First-principles data

[MEAM (force field)] Fe2Co3Ni3 (P-4m2), -0.8% isotropic strain within the (001) plane: atomic volume = 11 Å3/atom
[PET-OMAD-S (machine-learned potential)] zinc oxide (ZnO) (P63mc): atomic volume = 12 Å3/atom
[PBE+D4] MgAgB2 (P-6m2), 6 GPa: atomic volume = 12 Å3/atom
[rigid-ion Morse (force field)] BTO (BaTiO3) (Amm2) (remark: doubtful): atomic volume = 13 Å3/atom [experimental value: volume 12.85 Å³/atom (diffraction)]
[r2SCAN meta-GGA] AuTe2I (Pmma), +1.2% isotropic strain within the (001) plane: atomic volume = 32 Å3/atom [experimental value: unstrained AuTe2I (Pmma): volume 30.24 Å³/atom (diffraction)]
[PET-OMat-S (machine-learned potential)] TaNbCN (Pmm2), +2.4% isotropic strain within the (010) plane: atomic volume = 12 Å3/atom
[DFT (PBE)] Cu2S (Fm-3m): atomic volume = 14 Å3/atom [experimental value: Cu2S (P43212): volume 15.02 Å³/atom (diffraction)]
[DFT (PBE)] HfZr2NbO8 (Pmm2): atomic volume = 11 Å3/atom
[AM05] Nb5As4 (I4/m): atomic volume = 18 Å3/atom
[BLYP] InAl3P2As2 (Pmm2), at 1 GPa: atomic volume = 24 Å3/atom
[rev-vdW-DF2] Sc2Ge2Te5 (P-3m1), +2.4% axial strain in the [11-20] direction: atomic volume = 29 Å3/atom
[MEAM (force field)] Ti2Pd3 (Cmcm): atomic volume = 15 Å3/atom [experimental value: volume 15.33 Å³/atom (diffraction)]
[revPBE] In2GaNAs2 (Imm2): atomic volume = 23 Å3/atom
[PET-OMat-S (machine-learned potential)] Rb4Au7Sn2 (R-3m), -0.75% axial strain in the [0001] direction: atomic volume = 32 Å3/atom [experimental value: unstrained Rb4Au7Sn2 (R-3m): volume 29.88 Å³/atom (diffraction)]
[DFT (PBEsol)] Pt3NiSi4 (Pm), -2% isotropic strain within the (001) plane: atomic volume = 14 Å3/atom
[MACE-MPA-0 (machine-learned potential)] Pb3CdSn2S6 (Cmmm), +0.75% isotropic strain within the (100) plane: atomic volume = 26 Å3/atom
[SevenNet-0 (machine-learned potential)] Al2TaNbSe8 (C2/m): atomic volume = 22 Å3/atom
[DFT (PBE)] ordered Sn0.5Si0.5O2 (I41md), +0.5% axial strain in the [001] direction: atomic volume = 10 Å3/atom
[PET-OMat-S (machine-learned potential)] FeCo2Si6 (P-3m1), -2% uniaxial strain along [0001]: atomic volume = 13 Å3/atom
[DFT (PBE)] CrZrCN (Cm): atomic volume = 11 Å3/atom
[DFT (PBE)] Sc2YN3 (Immm): atomic volume = 13 Å3/atom
[DFT (PBE)] CoAuCu2Sn4 (P3m1): atomic volume = 20 Å3/atom
[WC] GeBiGaSe4 (I-4m2): atomic volume = 25 Å3/atom
[rigid-ion Morse (force field)] tin dioxide (SnO2) (P6422): atomic volume = 24 Å3/atom [experimental value: SnO2 (P42/mnm): volume 11.97 Å³/atom (diffraction)]